First-principles data

As measured, ScN (Fm-3m) has a bulk modulus of 221 GPa (powder, synchrotron XRD in a diamond anvil cell to 53.9 GPa). According to WC, cubic scandium nitride has a bulk modulus B of 214 GPa. At the HSE12s level, LiCoIrSi (F-43m) (1 + 1 superlattice) shows a bulk modulus B of 223 GPa. Measurements on InAs (Fm-3m) find a bulk modulus of 40.6 GPa (rock-salt, high-pressure phase, extrapolated to zero pressure, EDXD). According to SOGGA, rock-salt indium arsenide has a bulk modulus B of 76 GPa. At the MACE-MPA-0 (machine-learned potential) level, CoIr₇Ni₄ (Cmmm) shows a bulk modulus B of 308 GPa. Experimentally, BaO (rock salt, Fm-3m) has a bulk modulus of 72 GPa (280 K, adiabatic, Hill average of single-crystal constants, ultrasonic pulse). At the LDA level, NiAs-type barium oxide shows a bulk modulus B of 84 GPa. At the PET-OMat-S (machine-learned potential) level, Co₈MoPt₂W (P-4m2) (periodic 1/1 multilayer) shows a bulk modulus B of 170 GPa. At the PET-OMat-S (machine-learned potential) level, BaHMgSb (P4/nmm) shows a bulk modulus B of 29 GPa. At the PET-OMat-S (machine-learned potential) level, AuFeNiPd₃ (Pmma) (periodic 2/2 multilayer) shows a bulk modulus B of 145 GPa.